We ran PET-MAD-S 1.6 (machine-learned potential) on As1 P1 Sn1 Zn1 (I212121, no. 24) (+2% biaxial (001) strain at constant perpendicular cell length) and found that its energy relative to the unstrained cell is 8.171 meV/atom and its mean in-plane stress, positive in tension is 2.596 GPa. When tungsten triselenide (P4/nmm, no. 129) is calculated with r2SCAN+rVV10, the volume is 33 Å³ per atom. When Y2Cl3 (C2/m) is calculated with HSE06@PBE, the computed band gap is 1.3 eV. Experiment gives it an optical gap of 1.14 eV (at room temperature, from optical reflectance, on a pressed powder). When ordered Ge0.25Si0.75O2 (P2/m, no. 10) ((001)-plane biaxial strain: +1%) is calculated with GLLB-SC, the computed smallest direct gap is 5.739 eV.